First-principles data

Ga substituting for Sn in Si4Ge3Sn (space group P1) (1 in 4) was studied in DFT-r2SCAN, where its a-axis length equals 3.947 Å, its b lattice parameter equals 6.910 Å, its c-axis lattice parameter equals 6.930 Å, its average bond length at the dopant site (4 nearest neighbors) equals 2.422 Å and its volume change per atom equals -1.504 %.

Zn substituting for Ga (ZnGa) (site 2 of 2) in monoclinic yttrium scandium gallium nitride (YScGa4N6) (space group Cm) (12.5% Zn) was studied in DFT-PBEsol, where its a-axis length equals 5.802 Å, its b lattice parameter equals 10.11 Å, its c-axis lattice parameter equals 5.202 Å, its average bond length at the dopant site (4 nearest neighbors) equals 1.995 Å and its volume change per atom equals 0.334 %.

As substituting for S (AsS) (next to 2 Pt and 1 Sn) in monoclinic tin platinum sulfide (SnPtS4) (space group C2/m) (1 in 24) was studied in r2SCAN+D3(BJ), where its a-axis length equals 12.79 Å, its b lattice parameter equals 3.617 Å, its c-axis lattice parameter equals 6.264 Å, its average bond length at the dopant site (3 nearest neighbors) equals 2.541 Å and its volume change per atom equals -0.913 %.

Sb substituting for Te (SbTe) (next to 6 Ge) in trigonal Sc2Ge2Te5 (space group P-3m1) (1 in 20) was studied in rev-vdW-DF2, where its a-axis length equals 4.152 Å, its c-axis lattice parameter equals 17.08 Å, its average bond length at the dopant site (6 nearest neighbors) equals 2.877 Å and its volume change per atom equals -0.762 %.

trigonal GaIn3Se2S2 (space group P3m1) (under -3% of biaxial strain in the (0001) plane) was studied in PBE+D3(BJ), where its a-axis length equals 3.768 Å and its c-axis lattice parameter equals 16.66 Å.

Al substituting for Si (AlSi) (next to 3 Ge, 2 Si and 5 W) in orthorhombic W3GeSi5 (space group Fmm2) (1 in 15) was studied in DFT-PBEsol, where its a-axis length equals 4.556 Å, its b lattice parameter equals 13.67 Å, its c-axis lattice parameter equals 7.912 Å, its average bond length at the dopant site (10 nearest neighbors) equals 2.651 Å and its volume change per atom equals 0.555 %.

Within rev-vdW-DF2, triclinic Sb4SSe3Te2 (space group P1) is found to have an a-axis length of 4.120 Å, a b lattice parameter of 7.134 Å and a c-axis lattice parameter of 9.939 Å.

trigonal Al4As3Sb (space group P3m1) was studied in DFT-PBEsol, where its a-axis length equals 4.088 Å and its c-axis lattice parameter equals 13.47 Å.

orthorhombic Sn2GeSi (space group Pmm2) was studied in DFT-PBEsol, where its a-axis length equals 4.229 Å, its b lattice parameter equals 4.284 Å and its c-axis lattice parameter equals 6.090 Å.

Within DFT-PBEsol, monoclinic Si3GeC2 (space group P21) is found to have an a-axis length of 3.269 Å, a b lattice parameter of 10.86 Å, a c-axis lattice parameter of 5.089 Å, a calculated density of 3.511 g cm⁻³, a mean NN distance of 1.922 Å and an average distance from Ge to its 4 nearest neighbors of 2.126 Å.

Experiment gives Mn3InC (Pm-3m) a = 3.997 Å (room-temperature powder XRD). Within DFT-PBEsol, Mn3InC (space group Pm-3m) is found to have an a-axis length of 3.860 Å, a calculated density of 8.421 g cm⁻³, a mean NN distance of 2.090 Å and an average distance from In to its 12 nearest neighbors of 2.729 Å.

Bi substituting for Sn (site 2 of 6) in AuCuSn2 (space group P3m1) (5.56% Bi) was studied in DFT-PBEsol, where its a-axis length equals 4.245 Å, its c-axis lattice parameter equals 15.76 Å, its average bond length at the dopant site (6 nearest neighbors) equals 2.850 Å and its volume change per atom equals 0.745 %.

Within DFT-r2SCAN, Ti substituting for Sc (TiSc) in rhombohedral scandium indium oxide (ScIn3O6) (space group R3) (1 in 4) is found to have an a-axis length of 5.476 Å, a c-axis lattice parameter of 14.51 Å, an average bond length at the dopant site (6 nearest neighbors) of 2.028 Å and a volume change per atom of -0.108 %.

Within PBE+D3(BJ), Pb substituting for In (PbIn) (site 4 of 4) in trigonal In4Se3S (space group P3m1) (under +1% of biaxial strain in the (0001) plane, 6.25% Pb) is found to have an a-axis length of 4.035 Å, a c-axis lattice parameter of 16.67 Å, an average bond length at the dopant site (4 nearest neighbors) of 2.804 Å and a volume change per atom of 1.015 %.

As substituting for N (AsN) in wurtzite AlN (space group P63mc) (1 in 18) was studied in DFT-PBEsol, where its a-axis length equals 3.162 Å, its c-axis lattice parameter equals 5.073 Å, its average bond length at the dopant site (4 nearest neighbors) equals 2.259 Å and its volume change per atom equals 4.774 %.

trigonal titanium molybdenum aluminum carbide (TiMo3Al2C2) (space group P3m1) was studied in DFT-PBEsol, where its a-axis length equals 3.003 Å and its c-axis lattice parameter equals 13.42 Å.

trigonal cerium zirconium oxide (Ce2ZrO6) (space group P-3m1) was studied in DFT-PBE, where its a-axis length equals 3.801 Å, its c-axis lattice parameter equals 9.193 Å, its calculated density equals 6.750 g cm⁻³, its mean NN distance equals 2.266 Å and its smallest interatomic separation equals 2.157 Å.

Within DFT (LDA), Te substituting for Se in zinc-blende CdSe (space group F-43m) (1 in 16) is found to have an a-axis length of 6.022 Å, an average bond length at the dopant site (4 nearest neighbors) of 2.733 Å and a volume change per atom of 1.188 %.

Within PBE+D3(BJ), monoclinic ZrHfSe2Te2 (space group P2/m) is found to have an a-axis length of 6.413 Å, a b lattice parameter of 3.759 Å, a c-axis lattice parameter of 6.595 Å, a calculated density of 7.134 g cm⁻³, a mean NN distance of 2.741 Å and a ∠(a, c) of the conventional cell of 91.77 deg.

hexagonal Ni2AsBi (space group P-6m2) was studied in DFT-PBEsol, where its a-axis length equals 3.806 Å, its c-axis lattice parameter equals 5.230 Å, its calculated density equals 10.15 g cm⁻³, its mean NN distance equals 2.464 Å and its smallest interatomic separation equals 2.369 Å.

A substitutional Ni impurity (NiFe) in α-Fe (6.25% Ni) was studied in DFT-PBE, where its a-axis length equals 2.846 Å, its average bond length at the dopant site (8 nearest neighbors) equals 2.471 Å and its volume change per atom equals 1.589 %.

As measured, CuP2 (P21/c) has a = 5.8, b = 4.806, c = 7.526 Å (X-ray diffraction, on the paper's own axes). Within DFT-PBEsol, CuP2 (space group P21/c) is found to have an a-axis length of 5.745 Å, a b lattice parameter of 4.767 Å and a c-axis lattice parameter of 7.431 Å.

Experiment gives BaTaS3 (P63/mmc) a = 6.846, c = 5.744 Å (hexagonal, BaVS3 type) and a density of 5.8 g/cm³ (hexagonal, BaVS3 type). hexagonal barium tantalum sulfide (BaTaS3) (space group P63/mmc) was studied in DFT-PBEsol, where its a-axis length equals 6.805 Å, its c-axis lattice parameter equals 5.648 Å, its calculated density equals 6.077 g cm⁻³, its mean NN distance equals 2.659 Å and its smallest interatomic separation equals 2.473 Å.

Within DFT-PBE, As substituting for Te (AsTe) in rhombohedral HgZnSTe (space group R3m) (14.3% As) is found to have an a-axis length of 4.263 Å, a c-axis lattice parameter of 20.96 Å, an average bond length at the dopant site (4 nearest neighbors) of 2.474 Å and a volume change per atom of -1.868 %.